Benchmark for CaMnSi (P4/nmm)

### Lattice constant a
| source | value | notes |
|---|---|---|
| DFT (PBEsol) | 3.898 Å | calculated |
| DFT (PBE) | 3.935 Å | calculated |
| expt. | 4.181 Å | diffraction |
| expt. | 4.172 Å | powder, neutron diffraction at low temperature |

### Lattice constant c
| source | value | notes |
|---|---|---|
| DFT (PBEsol) | 7.544 Å | calculated |
| DFT (PBE) | 7.745 Å | calculated |
| expt. | 7.143 Å | diffraction |
| expt. | 7.158 Å | diffraction |
| expt. | 7.121 Å | powder, neutron diffraction at low temperature |

### Volume
| source | value | notes |
|---|---|---|
| r2SCAN+rVV10 | 20.5 Å³/atom | calculated |
| r2SCAN meta-GGA | 20.73 Å³/atom | calculated |
| DFT (PBE) | 20.03 Å³/atom | calculated |
| DFT (PBEsol) | 19.12 Å³/atom | calculated |
| MACE-MPA-0 (machine-learned potential) | 19.95 Å³/atom | calculated |
| SevenNet-0 (machine-learned potential) | 19.47 Å³/atom | calculated |
| expt. | 20.82 Å³/atom | diffraction |
| expt. | 20.81 Å³/atom | diffraction |